Computed values

PBEsol+SOC run on C₂Fe₂Y (I4/mmm) finished: DOS within ~0.2 eV of EF = 0.515 states/eV per atom
r2SCAN run on Ga4B3N6P (R3m), on the lattice of Al4B3N6P finished: mean nearest-neighbour distance = 1.709 Å, mean first-shell distance ⟨R⟩ for the Ga site = 1.876 Å
PBEsol+DMFT run on Fe₃Ta₄V (I4/mmm) finished: calculated energy band gap = 0.00 eV
PET-OMat-S (machine-learned potential) run on CoOPSi (Pmc2₁) finished: min. optical phonon freq. at Γ (imag. as negative) = 62.19 cm^-1
r2SCAN run on InO₄Sn (I4̄m2), biaxially strained by -3.6% in the (110) plane finished: unit cell dimension a = 4.094 Å, lattice constant c = 10.09 Å, ρ_calc = 5.861 g cm⁻³, mean nearest-neighbour distance = 2.054 Å, shortest center-to-vertex distance in the In coordination polyhedron = 2.107 Å, longest In–X distance (X = first-shell neighbor) = 2.214 Å
HSE06 run on CdSn4S2Te3 (I4/mmm), on the lattice of PbSn4S2Te3 finished: calculated energy band gap = 0.00 eV
LDA run on Rb₃SeTaTe₃ (R3m) finished: formation enthalpy = -0.83 eV atom⁻¹
HSE12s run on Co6InSb (P4/mmm) finished: DOS within ~0.2 eV of EF = 0.207 states/eV per atom, spin polarisation in the vicinity of the Fermi level = 8.47 %, largest on-site spin moment = 1.833 μB
optB88-vdW run on Au₅FePdPt (Pmm2) (remark: not the ground state) finished: net magnetic moment μ = 0.42 μB/atom
optPBE-vdW run on scrutinyite (lead(IV) oxide), uniaxial strain ∥ [001]: -0.8% finished: E(ε) − E(0) = 0.377 meV atom⁻¹, uniaxial stress σ (positive in tension) = -0.873 GPa
vdW-DF2 run on N₃Sr₃Ta (Cmcm) finished: volume = 21.3 Å³/atom
r2SCAN run on Ca₂GeSiSr₂ (Imma), +3% biaxial strain in (001), no Poisson relaxation finished: calculated energy band gap = 0.77 eV
r2SCAN run on CaIn₇MgSr (P4̄m2) (remark: doubtful: two programs disagree under PBEsol) finished: ρ_calc = 5.665 g cm⁻³
PET-OMat-S (machine-learned potential) run on As₅Ga₃In₄N₂ (R3m) (remark: without LO-TO splitting) finished: top zone-centre optical mode = 558 cm^-1
MGGAC run on Al₃CoW₂ (R3̄m), biaxially strained by +1.5% in the (0001) plane finished: DOS within ~0.2 eV of EF = 0.287 states/eV per atom
PBEsol run on SSn₅Te₄ (R3m), +3% biaxial strain in (112̄0), no Poisson relaxation finished: E(ε) − E(0) = 12.95 meV atom⁻¹, average in-plane normal stress (+ tensile, − compressive) = 2.202 GPa
PBEsol run on AlGaInSb₃ (Pm) finished: ρ_calc = 6.006 g cm⁻³, mean nearest-neighbour distance = 2.739 Å
PBEsol run on TiAl3-type Pt₃V finished: net magnetic moment μ = 0.12 μB/atom [experimental value: saturation moment per atom 0.025 μB (4.2 K, high-field magnetization to 150 kOe)]
GFN1-xTB (tight binding) run on BiSe2 (C2/m), -2.4% uniaxial strain along [010] finished: volume = 23.4 Å³/atom
r2SCAN run on In₈P₇Sb (P4̄m2), at the lattice parameters of In₈As₇Sb finished: bulk modulus B0 = 41 GPa
PBEsol run on Ba₂BiHfO₆ (P1̄), biaxially strained by -1.6% in the (010) plane finished: volume = 15.1 Å³/atom
r2SCAN run on CdHgSe₄Sn₂ (P2/m) (remark: doubtful: it includes the strain energy of another functional's geometry) finished: formation enthalpy = -0.38 eV atom⁻¹
DSH run on As₂CsMg₄Sb (P4/mmm), biaxially strained by +1% in the (100) plane finished: calculated minimum direct band gap = 1.804 eV
PBEsol run on CoScTa (P4/nbm), at the lattice parameters of TaNbCo finished: DOS within ~0.4 eV of EF = 1.123 states/eV per atom